First-principles data

With DFT (PBEsol), we obtain for ZrO₂:Pb (Pca2₁, 9.38% cation-site substitution, 4.69% of O sites vacant for charge balance) (stress-free, one quasi-random Zr29Pb3O61 cell) (remark: not checked against measurements) a lattice constant a of 5.304 Å, a lattice constant b of 5.047 Å and a lattice constant c of 5.138 Å. Calculations on polar orthorhombic (Pca21) HfO2 with N on 1.56% of the anion sites and F on 1.56% of the anion sites (stress-free, Hf32O62NF cell) with DFT-LDA (remark: not checked against measurements) yield a lattice constant a of 5.183 Å, a lattice constant b of 4.981 Å and a lattice constant c of 5.006 Å. Calculations on Pt2Mo-type VNi₂ (axes a < b < c) with DFT (PBEsol) yield a lattice constant a of 2.496 Å, a lattice constant b of 3.521 Å and a lattice constant c of 7.505 Å. In the lab, it shows a = 2.559, b = 3.549, c = 7.641 Å (diffraction, on the paper's own axes). With DFT-LDA, we obtain for wurtzite Al₀.₇₅Sc₀.₂₅N doped with 12.5% In on the cation sites (stress-free, one quasi-random Al30Sc12In6N48 cell) (remark: not checked against measurements) a lattice constant a of 3.244 Å and a lattice constant c of 5.063 Å. With r2SCAN+rVV10, we obtain for rs-GaN with 8.33 cation% Ca and 8.33 cation% Ti (stress-free, one quasi-random Ga40Ca4Ti4N48 cell) (remark: not checked against measurements) a lattice constant a of 4.278 Å. Calculations on In-substituted Al₀.₆₇Sc₀.₃₃N in the zinc blende structure, with an In cation site fraction of 2.08% (stress-free, one quasi-random Al31Sc16InN48 cell) with r2SCAN+rVV10 (remark: not checked against measurements) yield a lattice constant a of 4.543 Å. Calculations on the polar Pca2₁ phase of HfO₂ with 6.25 cat.% Y and 6.25 cat.% Nb ((001) film at -2% biaxial strain, one quasi-random Hf28Y2Nb2O64 cell) with r2SCAN meta-GGA (remark: not checked against measurements) yield a lattice constant a of 5.152 Å, a lattice constant b of 4.942 Å and a lattice constant c of 5.138 Å. With DFT-LDA, we obtain for AlN:Gd (33.3 cat%), layered hexagonal structure with the layers fixed flat (clamped to the wurtzite phase's (0001) plane at 0% biaxial strain, one quasi-random Al32Gd16N48 cell) (remark: not checked against measurements) a lattice constant a of 3.327 Å and a lattice constant c of 4.947 Å. With RPBE, we obtain for MgO in Fm3̄m a lattice constant a of 4.290 Å. Measurements on it find a = 4.213 Å (bulk). With r2SCAN+rVV10, we obtain for wurtzite-structure GaN containing 6.25 at.% zinc and 2.08 at.% tungsten relative to total cations (stress-free, one quasi-random Ga44Zn3WN48 cell) (remark: not checked against measurements) a lattice constant a of 3.189 Å and a lattice constant c of 5.184 Å. Calculations on layered hexagonal (held flat) Al0.67Sc0.33N with Ga on 50% of the cation sites (stress-free, one quasi-random Ga24Sc16Al8N48 cell) with DFT (PBEsol) yield a lattice constant a of 3.448 Å and a lattice constant c of 4.469 Å. With DFT (PBEsol), we obtain for rs-ZnO with 33.3 cation% Cd (stress-free, one quasi-random Zn32Cd16O48 cell) (remark: not checked against measurements) a lattice constant a of 4.430 Å. With DFT (PBEsol), we obtain for vacancy-compensated Si-doped rocksalt Al₀.₇₅Sc₀.₂₅N (Si on 12.5% and vacancies on 4.17% of all cation sites) (stress-free, one quasi-random Al28Sc12Si6N48 cell) (remark: not checked against measurements) a lattice constant a of 4.159 Å. With DFT-LDA, we obtain for layered hexagonal phase of AlN containing magnesium at 8.33% and titanium at 8.33% of the cation sites, constrained to stay flat (clamped to the wurtzite phase's (0001) plane at -3% biaxial strain, one quasi-random Al40Mg4Ti4N48 cell) (remark: not checked against measurements) a lattice constant a of 3.037 Å and a lattice constant c of 4.514 Å. Calculations on rs-ZnO with 25 cation% Ca (stress-free, one quasi-random Zn36Ca12O48 cell) with DFT (PBEsol) (remark: not checked against measurements) yield a lattice constant a of 4.396 Å. With r2SCAN+rVV10, we obtain for a superlattice of alternating rutile TiO₂ and SnO₂ layers in the (001) orientation (2 and 1 cation planes in turn, stress-free, space group P21/c, the ideal rutile cell's axes a ≤ b) (remark: not checked against measurements; the rutile cell can't hold a distortion that may lower it) a lattice constant a of 4.642 Å, a lattice constant b of 4.643 Å, a lattice constant c of 3.037 Å, a volume per formula unit of 32.73 Å³ and a largest deviation of a cell angle from 90° of 0.1 degrees.